DFT results

Crystal	Space group	Theory	Result	lab value
monoclinic Cu2GeS3	-	HSE	theoretical energy gap 1.2 eV	band gap 1.59 eV (exciton photoluminescence)
Mn4P2Zr	#65	r²SCAN	mass density 6.68 g/cm3; energy above the convex hull of competing phases 150 meV atom⁻¹; cohesion energy 4.20 eV/atom; electronic density of states at the Fermi level N(EF) 0.35 per eV per atom	-
CuMnO2	C2/m	r2SCAN+U	shear modulus 45 GPa; Young's modulus 122 GPa	-
cubic K3Sb	#225	r2SCAN+rVV10	average volume per atom 37 Å³ per atom	volume 38.29 Å³/atom (diffraction)